First-principles data

NbAuS3 (No. 11) by rev-vdW-DF2 => V/N 21 Å³/atom
RbKAgP (P21/m) by HSE06 => V/N 30 Å³/atom
Pb4Zn3Te7 (R3m) by PET-OMat-S (machine-learned potential) => V/N 33 Å³/atom
CuHg2AlSe4 (Cm) by r²SCAN => V/N 25 Å³/atom
TaMo2B2 (P4/mbm), +1.6% biaxial strain in the (001) plane by PET-OMat-S (machine-learned potential) => V/N 12 Å³/atom
MoV2O8 (No. 35) by PBEsol => V/N 13 Å³/atom [experiment: volume = 13.18 Å³/atom (diffraction)]
CuCoTi (No. 107), biaxially strained by +2.4% in the (001) plane by EAM (force field) (remark: doubtful: it relaxed to a cell whose proportions differ from the given one's by over 8%) => V/N 14 Å³/atom
HfZrCu2Ga2 (P-3m1) by PBEsol => V/N 16 Å³/atom
Ga2TeS (P3m1), P3m1 order with 17% unlike pairs by rev-vdW-DF2 => V/N 26 Å³/atom
Al8Cu3Co (No. 21) by PBEsol => V/N 14 Å³/atom
MgBa2F6 (No. 139) by vdW-DF2 => V/N 16 Å³/atom
CuNb8 (No. 139) by PET-OMat-S (machine-learned potential) => V/N 18 Å³/atom